Compound & Symmetry & Functional & Result & lab value \\
\hline
Ba2IrZnN & P4/mmm, No. 123 & DFT-r2SCAN & average volume per atom 25.4 Å3/atom & - \\
Sn2AsPS6 & R3, No. 146 & r2SCAN+rVV10 & enthalpy of formation -0.33 eV atom⁻¹ & - \\
ferroelectric orthorhombic HfO2 & - & DFT-HSE06 & average volume per atom 11.1 Å3/atom & HfO2 (P21/c): volume = 11.53 Å³/atom (diffraction) \\
BaLaH5 & C2/c & DFT-HSE06 & enthalpy of formation -0.55 eV atom⁻¹ & - \\